Simulation summary

Yb (space group P63/mmc); r²SCAN+D3(BJ); atomic volume 38.7 Å^3/atom [expt.: Yb (Fm-3m): volume = 41.28 Å³/atom (diffraction)]
Zr10Pb7 (space group P-31m); PBEsol; mass density 10.09 g cm⁻³; mean nearest-neighbor separation 2.921 angstrom; lattice parameter a 8.693 angstrom; length of lattice vector c 5.943 angstrom; average distance from the Pb site to the atoms in its nearest-neighbour shell 3.171 angstrom
Pt5Se4 (space group P21/c), -3% biaxial strain in the (001) plane; PET-OMat-S (machine-learned potential); atomic volume 18.6 Å^3/atom [expt.: unstrained Pt5Se4 (P21/c): volume = 18.35 Å³/atom (diffraction)]
Sr2CdMoS6 (space group I4/m); rSCAN; computed band gap E_g 0.00 eV
Co2IrSi6 (space group I4/mmm), on the lattice of Co2NiSi6; PBE; electronic DOS in a window of about ±0.2 eV centered on the Fermi energy 0.292 states/eV per atom
Si5C7 (space group Cm), -0.5% biaxial strain in the (010) plane; r2SCAN; computed band gap E_g 0.00 eV
PbSi (space group Pm-3m); PBEsol (remark: doubtful: it includes the strain energy of another functional's geometry); formation energy 0.54 eV/atom
SnSiO4 (space group F-43m), at 1 GPa; PBEsol; lattice parameter a 8.117 angstrom; mass density 2.618 g cm⁻³; mean nearest-neighbor separation 1.665 angstrom; minimum distance from O to its nearest neighbors 1.619 angstrom; distance from O to its farthest first-shell neighbor 1.619 angstrom; relative volume change -0.889 %
VCoNiSi6 (space group I4mm), +3% biaxial strain in the (001) plane; MACE-MPA-0 (machine-learned potential); atomic volume 14.2 Å^3/atom
Fe2CoNiB4 (space group Pm); PBE; atomic volume 7.9 Å^3/atom
Cu3NbSe2S2 (space group Cmm2), -1% biaxial strain in the (001) plane; GLLB-SC; hole effective mass (harmonic mean over directions) 0.647 m0
Zr2V2WRe (space group C2/m); PW91 (remark: doubtful: it includes the strain energy of another functional's geometry); formation energy -0.24 eV/atom